Computed values

With DFT-HSE06, we obtain for the (100) surface of PtNi2Cu5 (I4/mmm) (3.6 Å film) a calculated bandgap energy of 0.0 eV. Measurements on NbN (Fm-3m) find a band gap of 0 eV (a metal, no gap). With DFT-HSE06, we obtain for anti-NiAs-type NbN a calculated bandgap energy of 0.0 eV. Calculations on a (100) film of BaSr₈Ca₄ (roughly 7 angstroms thick, using the ordered phase's crystallographic axes, outermost calcium atoms replaced by sodium) with DFT-r2SCAN yield a calculated bandgap energy of 0.0 eV. With DFT-HSE06, we obtain for a (100) film of Ta₄Ga₂C (roughly 7 angstroms thick, using the ordered phase's crystallographic axes, outermost tantalum atoms replaced by niobium) a calculated bandgap energy of 0.0 eV. With HSE06+D3(BJ), we obtain for monoclinic ordered W₀.₂₅Mo₀.₇₅Se₂ (#8) a calculated bandgap energy of 1.4 eV. Experiment gives Ba2YNbO6 (Fm-3m) a band gap of 3.8 eV (powder, diffuse reflectance). With AM05, we obtain for cubic double perovskite Ba₂YNbO₆ a calculated bandgap energy of 2.9 eV. With DFT-HSE06, we obtain for the (100) facet of tetragonal LaPtGa₃ (#107) (4.3 Å thick layer) a calculated bandgap energy of 0.0 eV. With DFT-HSE06, we obtain for a (11-20) film of Y₂PtAs₂ (roughly 8 angstroms thick, using the ordered phase's crystallographic axes, outermost platinum atoms replaced by palladium) a calculated bandgap energy of 0.5 eV. Calculations on monoclinic Ca₂Sn₄BiSb₃ (#6) with DFT-PBEsol yield a calculated bandgap energy of 0.0 eV. Calculations on NiAs-type NbS with DFT-PBEsol yield a calculated bandgap energy of 0.0 eV. With DFT-HSE06, we obtain for the (010) facet of monoclinic Au₆Ag₂In (#12) (6.3 Å thick layer) a calculated bandgap energy of 0.0 eV. With SOGGA, we obtain for the (11-20) facet of rhombohedral MgNi₄P₂ (#166) (5.6 Å thick layer) a calculated bandgap energy of 0.0 eV. With DFT-PBEsol, we obtain for orthorhombic IrAg₂Zn₈ (#71) a calculated bandgap energy of 0.0 eV. With DFT-r2SCAN, we obtain for the (110) surface of Y2PtAg (P4/mmm) (7.4 Å film) a calculated bandgap energy of 0.0 eV. With optPBE-vdW, we obtain for orthorhombic ordered Sc₀.₈Ga₀.₂N (#71) a calculated bandgap energy of 0.5 eV. With DFT-HSE06, we obtain for the (110) facet of tetragonal ScTiPd₂ (#123) (8.9 Å thick layer) a calculated bandgap energy of 0.0 eV. Calculations on orthorhombic TiV₆Mo₅ (#65) with DFT-r2SCAN yield a calculated bandgap energy of 0.0 eV. Calculations on the (100) facet of monoclinic ScAu₈Ag₂ (#12) (21.4 Å thick layer) with DFT-HSE06 yield a calculated bandgap energy of 0.0 eV. With SCAN0, we obtain for orthorhombic perovskite YGaO₃ a calculated bandgap energy of 7.0 eV. With DFT-HSE06, we obtain for the (110) facet of tetragonal Sr₄ZnIn₃ (#123) (11.1 Å thick layer) a calculated bandgap energy of 0.0 eV. With DFT-HSE06, we obtain for monoclinic Ti₂TaSi₄Ge₂ (#5) a calculated bandgap energy of 0.0 eV. Experimentally, AlSb (sphalerite, F-43m) has a band gap of 1.58 eV (300 K, indirect). With DFT-HSE06, we obtain for AlSb (Cm) a calculated bandgap energy of 0.0 eV. With r²SCAN+D3(BJ), we obtain for monoclinic Te₃As₄ (#12) a calculated bandgap energy of 0.0 eV. With DFT-HSE06, we obtain for the (110) facet of tetragonal WRu₂Zn (#123) (4.3 Å thick layer) a calculated bandgap energy of 0.0 eV. With GW (G0W0@r²SCAN), we obtain for the (110) facet of tetragonal NaAlSe₂ (#122) (11.7 Å thick layer) a calculated bandgap energy of 4.9 eV. With r²SCAN+D3(BJ)-ATM, we obtain for the (10-11) facet of hexagonal Ti₄In₃ (#176) (7.8 Å thick layer) a calculated bandgap energy of 0.0 eV. With DFT-HSE06, we obtain for the (10-10) facet of hexagonal Mg₃Y₃RhPd₂ (#189) (6.3 Å thick layer) a calculated bandgap energy of 0.0 eV. Calculations on cubic Ti₄CuTe₈ (#216) with PBEsol+DMFT yield a calculated bandgap energy of 0.0 eV. Calculations on a (100) film of FeCo₄Ge (roughly 15 angstroms thick, using the ordered phase's crystallographic axes, outermost cobalt atoms replaced by nickel) with DFT-HSE06 yield a calculated bandgap energy of 0.0 eV. With vdW-DF, we obtain for the (11-20) surface of Al2BPAs2 (P3m1) (9.4 Å film) a calculated bandgap energy of 0.6 eV. With DFT-HSE06, we obtain for a (001) film of PdAu₂Cu₂Zn₂ (roughly 12 angstroms thick, using the ordered phase's crystallographic axes, outermost gold atoms replaced by cadmium) a calculated bandgap energy of 0.0 eV. Calculations on a (101) film of Sr₂Ag₂In (roughly 9 angstroms thick, using the ordered phase's crystallographic axes, outermost strontium atoms replaced by barium) with DFT-HSE06 yield a calculated bandgap energy of 0.0 eV.